DFT results

crystal & symmetry & theory & volume [Å³/atom] & experiment \\
\hline
Co & Fm-3m & MEAM (force field) & 11.1 & volume = 11.13 Å³/atom (291 K, diffraction) \\
CaMgCo4O8 & Amm2 & r2SCAN+rVV10 & 8.9 & - \\
Ni6PGa2 & P-62m & DFT (LDA) & 11.0 & - \\
ZrHfO₄ & I4̄m2 & SevenNet-l3i5 (machine-learned potential) & 14.5 & - \\
CaSrBrCl₃ & R3m & rev-vdW-DF2 & 28.2 & - \\
NbTaC₂ & Pmm2 & DFT (PBEsol) & 11.3 & - \\
MgZnO2 & Cmmm & DFT (r2SCAN) & 12.3 & - \\
FeSi-type RuSi & - & PET-MAD-S 1.6+D3(BJ) (machine-learned potential) & 12.9 & - \\
ZnCdSe₂ & P3m1 & DFT (PBEsol) & 25.2 & - \\
La2MgIn9 & P-3m1 & DFT (r2SCAN) & 26.4 & - \\
Cu3Se2 & P-421m & MACE-MPA-0 (machine-learned potential) & 18.1 & volume = 17.56 Å³/atom (diffraction) \\
ZnTe & F-43m & PET-MAD-S 1.6 (machine-learned potential) & 28.5 & volume = 28.08 Å³/atom (diffraction) \\
GeSSe & P3m1 & DFT (LDA) & 20.0 & - \\
GaAl₃N₃As & Amm2 & DFT (PBEsol) & 13.1 & - \\
Al2PSb & Cm & DFT (PBE) & 25.1 & - \\
Al₂InSc₄N₇ & Cm & DFT (PBE) & 10.9 & - \\